Calculated properties

Pb2HfTiO6 [Pmm2]
functional: PBE
theoretical band gap: 2.32 eV

HfNbSi2 [Pmmm]
functional: PBEsol
theoretical band gap: 0.00 eV

wurtzite GaP, ε_[112̄0] = -0.5%, uniaxial
functional: HSE06@PBE
theoretical band gap: 2.14 eV
experiment: GaP (wurtzite, P63mc): band gap 2.13 eV (nanostructure, 4 K)

ordered W₀.₂₅Mo₀.₇₅Te₂ [Imm2, No. 44], ε_[010] = -1.2%, uniaxial
functional: rev-vdW-DF2
theoretical band gap: 0.66 eV

ordered HfGe₀.₅Si₀.₅O₄ [I4̄, No. 82]
functional: HSE06@PBE
theoretical band gap: 6.53 eV

RhPt [P6̄m2, No. 187], under 8 GPa
functional: PBEsol
theoretical band gap: 0.00 eV

SnCSi6 [P-42m], +0.75% uniaxial strain along [001]
functional: B3LYP
remark: doubtful: the k-points may have missed a band edge, or a crossing of bands
theoretical band gap: 0.83 eV

ZnSbAsO [P4/nmm], at 12 GPa
functional: LAK
theoretical band gap: 0.00 eV

ordered MoSe₀.₅Te₁.₅ [Imm2, No. 44], under biaxial strain of +1% in the (010) plane
functional: rev-vdW-DF2
theoretical band gap: 0.63 eV

SiP₂O₇ [P6₃/m, No. 176], relaxed from P63
functional: HSE06@PBE
theoretical band gap: 8.13 eV

TiMoN [I-4m2], +2% uniaxial strain along [001], other dimensions held
functional: LDA
theoretical band gap: 0.00 eV

LaNbO4 [P21]
functional: PBE
theoretical band gap: 3.33 eV
experiment: LaNbO4 (C2/c): optical gap 4.35 eV (from a fit that allows for excitons, at an unstated temperature, by diffuse reflectance, on a powder)

LaLuAl₂O₆ [R32, No. 155], under biaxial strain of +2.4% in the (0001) plane, other dimensions fixed
functional: HSE06@PBE
theoretical band gap: 6.64 eV

MoSeTe [P-6m2]
functional: HSE06@PBE
theoretical band gap: 1.07 eV

hcp Mn [P63/mmc]
functional: PBE
theoretical band gap: 0.00 eV
experiment: Mn (phase not stated): band gap 0 eV (a metal, no gap)

ordered Y₃In₀.₅Al₀.₅N₄ [C2/m, No. 12]
functional: B3LYP+D3(BJ)
theoretical band gap: 2.17 eV